delafossite AlCuO₂ (R3̄m, #166) / PBEsol / shear modulus μ 83 GPa / Young's modulus E 217 GPa
La₂C₂N (C2/m, #12) / r2SCAN+rVV10 / ρ_calc 5.97 g/cm3 / energy relative to competing phases 42 meV atom⁻¹ / cohesive energy (E_coh) 6.52 eV/atom / Fermi-level density of states 0.31 per eV per atom
Ti₂KSi₄O₁₂(001) slab (C2/m, #12) / r2SCAN / E_surf 0.23 J/m2
GaS (gallium sulfide) (C2/m, #12) / rev-vdW-DF2 / V/N 22.0 Å3/atom; vs expt.: GaS (P63/mmc): volume 21.57 Å³/atom (diffraction)